m-ZrO2 | rigid-ion Morse (force field) | cell volume per atom: 11.8 Å^3/atom [experiment: volume = 11.88 Å³/atom (diffraction)]
CoAgAl2 [P4/mmm], +2% uniaxial strain along [001] | GGA-PBEsol | cell volume per atom: 13.7 Å^3/atom
Y2Co2In [P4/mbm] | GGA-PBE | cell volume per atom: 20.0 Å^3/atom
LuNbO4 [P-4m2] | GGA-PBEsol | cell volume per atom: 11.1 Å^3/atom